Computed values

formula	symmetry	case	measured	functional	remark	result
Zr2N (zirconium nitride)	I4_1/amd	(001) surface plane, 4.8-Å-thick slab	-	HSE06	-	calculated Eg 0.00 eV
Hf4RhCu intermetallic	P4/mmm	-	-	WC	-	N(E) within ~0.2 eV of EF 0.597 states/eV per atom
rhombohedral perovskite KNbO3	-	Ni_Nb, 25% Ni doping	-	PBEsol	-	a-axis lattice constant 5.558 Å; c lattice constant 6.807 Å; ⟨dNN⟩ (dopant site, 6-fold coordination) 1.935 Å; per-atom volume change ΔV/V0 -5.483 %
Au3Sn3Bi intermetallic	R-3	(0001) surface plane, 12.1-Å-thick slab	-	PBEsol	-	N(E) within ~0.2 eV of EF 0.458 states/eV per atom
Zr2CoGa intermetallic	P2_1/m	(010) surface plane, 11.3-Å-thick slab	-	PBEsol	-	surface energy σ 1.96 J/m2
Sc3Ru2NiSn3 intermetallic	P-62m	(10-10) surface plane, 6.4-Å-thick slab	-	HSE06	-	calculated Eg 0.00 eV
wolframite-type NiMoO4	P2/c	Fe substituting for Ni, 1 in 4	-	HISS	not the ground state	calculated energy gap between occupied and unoccupied states 1.806 eV; total magnetization of the cell 10 Bohr magnetons; largest on-site spin moment 3.497 Bohr magnetons
Co6Al5Ga3 intermetallic	Pm	-	-	N12	doubtful: it includes the strain energy of another functional's geometry	formation energy referenced to the R-3m phases of Co3Ga4 and Co3Al4 -2.367 meV per atom
CaTlSCl	R3m	-	-	optB88-vdW	-	incompressibility 26 GPa
MnCu2O5 (manganese copper oxide)	C2/m	neutral Mn_Cu (4-fold site), supercell size: 32 atoms	-	PBEsol	-	N(E) within ~0.4 eV of EF 0.515 states/eV per atom; degree of spin polarisation around EF 21.58 %; total magnetization of the cell 3.264 Bohr magnetons; largest on-site spin moment 2.525 Bohr magnetons
UCo intermetallic	I2_13	(110) surface plane, 13.2-Å-thick slab	-	r2SCAN	-	work function 3.36 eV
HgZn4SeTe4	Cm	-	-	PET-OMat-S (machine-learned potential)	-	atomic volume 29.7 Å³ per atom
GaB4P4Sb	I-4	neutral Sb vacancy, 40-atom cell	-	AM05	doubtful: the moment doesn't fit the electron count, so bands are partly filled on this k-mesh	total magnetization of the cell 0.526 Bohr magnetons; largest on-site spin moment 0.039 Bohr magnetons
Sc2FeAg	P4/mmm	neutral Ag-on-Sc antisite, 32-atom cell	-	r2SCAN+rVV10	-	N(E) within ~0.4 eV of EF 0.504 states/eV per atom
Cu4NiSi2S7	P1	Ge_Si, substituted fraction x = 1/4	-	r2SCAN	-	N(E) within ~0.4 eV of EF 0.302 states/eV per atom; degree of spin polarisation around EF -26.23 %; total magnetization of the cell 3.791 Bohr magnetons; largest on-site spin moment 1.090 Bohr magnetons
Sr2IrGa2 intermetallic	C2/m	-	-	PET-OMat-S (machine-learned potential)	-	atomic volume 26.3 Å³ per atom
SrAsH	P21/m	(110) surface, 15.8 Å film	-	HISS	-	EA 2.48 eV
Ir2RhAl8 intermetallic	Immm	(001) surface plane, 11.4-Å-thick slab	-	HSE06	-	calculated Eg 0.00 eV
In2GaAl2As5	C2/m	-	-	PBEsol	-	N(E) within ~0.4 eV of EF 0.458 states/eV per atom
Ir3Co4 intermetallic	I4/mmm	-	-	PBEsol	-	N(E) within ~0.2 eV of EF 1.254 states/eV per atom; degree of spin polarisation around EF -10.23 %; Hill-averaged shear modulus GH 164.8 GPa; Hill-averaged Young's modulus 412.6 GPa; C11 535.6 GPa; C12 125.6 GPa
HgAsP	R3m	(11-20) surface plane, 5.1-Å-thick slab	-	LDA	-	EA 4.16 eV
CoPtCu intermetallic	I4mm	-	-	PBEsol	-	net magnetic moment μ 0.70 Bohr magnetons per atom
Pt4Ni3Sn	I4/mmm	-	-	SevenNet-0 (machine-learned potential)	-	lowest zone-centre optic mode frequency (negative when imaginary) 70.17 cm^-1
GaAlPSb	Cm	(010) surface, 10.2 Å film	-	r2SCAN+rVV10	-	surface energy σ 0.70 J/m2
Zr8N3O2	C2/m	(110) surface plane, 16.5-Å-thick slab	-	vdW-DF3-opt2	-	N(E) within ~0.2 eV of EF 0.658 states/eV per atom
CaTaN2 (calcium tantalum nitride)	R-3m	(11-20) surface plane, 9.4-Å-thick slab	-	rev-vdW-DF2	-	N(E) within ~0.2 eV of EF 0.266 states/eV per atom
PdAu2Cu4Sn5 intermetallic	P3m1	Li_Cu (site 1 of 4), substituted fraction x = 1/12	-	PET-OMat-S (machine-learned potential)	-	substitution energy -0.26 eV
Li9BiSb2 (lithium bismuth antimonide)	Immm	(001) surface plane, 6.9-Å-thick slab	-	HISS+SOC	-	calculated smallest direct gap 0.839 eV
InGa4Te7 (indium gallium telluride)	Pmn2_1	Si_Ga (site 2 of 2), substituted fraction x = 1/8	-	r2SCAN	-	a-axis lattice constant 16.99 Å; unit-cell edge length b 7.076 Å; c lattice constant 6.841 Å; ⟨dNN⟩ (dopant site, 4-fold coordination) 2.538 Å; per-atom volume change ΔV/V0 -1.562 %
NaMn3O6 (sodium manganese oxide)	C2/m	-	-	HISS	-	largest on-site spin moment 2.830 Bohr magnetons
PbSnO3 (lead tin oxide)	I4/mcm	-	PbSnO3 (Fd-3m): volume = 15.39 Å³/atom (diffraction)	MACE-MPA-0 (machine-learned potential)	-	atomic volume 14.0 Å³ per atom
D022 TiAl3	-	Pb_Al (site 1 of 2), substituted fraction x = 1/27	-	PBEsol	-	N(E) within ~0.4 eV of EF 0.430 states/eV per atom